Computed values

According to r2SCAN+rVV10, K12OS5 [P-62m] has a B_0 of 25 GPa.
At the r2SCAN+D4 level, CuGe16F31 [P1] shows a total magnetic moment per atom of 0.00 μB/atom.
According to HSE06, ReW16MnS36 [Pm] has a theoretical electronic band gap of 0.74 eV.
At the r2SCAN level, the (210) surface of CoB [Pnma] (no spin) shows a workfunction of 5.33 eV.
According to r2SCAN, MgSiO3 [Pbca] has a shear modulus of 79 GPa and a Young's modulus E of 191 GPa. In experiments on it, the shear modulus is 75.4 GPa (enstatite). In experiments on MgSiO3 (phase not stated), the Young's modulus is 90 GPa (ceramic).
According to r2SCAN, a (100)-oriented IrRu2W surface [Ama2] has a surface energy σ of 2.85 J m⁻².
At the r2SCAN+U+rVV10 level, a (100)-oriented CuPdN4O12 surface [P2_1] shows a surface energy σ of 0.14 J m⁻².
According to HSE06, WSeS (tungsten sulfide selenide) [P-3m1] has a theoretical electronic band gap of 1.39 eV. In the lab, WSeS (P3m1) shows an optical gap of 1.84 eV (film, 1 layer, photoluminescence band centre).
At the r2SCAN level, Ru3Ti2Zr [Cmmm] shows a theoretical density of 8.81 g/cm3, an energy relative to competing phases of 42 meV/atom, a cohesive energy of the solid of 6.41 eV/atom and an electronic density of states at the Fermi level N(E_F) of 0.24 per eV per atom.
At the r2SCAN+rVV10 level, Tc3Mo2WRbCsSb3Se3 [P2_1/m] shows a volume of 26.2 A^3/atom.
According to r2SCAN, the (201) surface of HfTaSi [Pnma] has a surface energy σ of 2.69 J m⁻².
At the r2SCAN+U level, CdCu24Sr7O32 [Cmmm] shows a ΔE_f of -1.31 eV/atom.
According to HSE06+D3, Bi5TlB10O24 [Pm] has a theoretical electronic band gap of 3.21 eV.
According to PBEsol, Ru3As2P [Pnma] has a ΔE_f of -0.42 eV/atom.
At the r2SCAN level, Ti3Pr2O9 [Imma] (remark: 4f moments left out) shows a total magnetic moment per atom of 0.00 μB/atom.
At the r2SCAN level, Zn2NiSc3N [Fd-3m] shows a shear modulus of 63 GPa and a Young's modulus E of 161 GPa.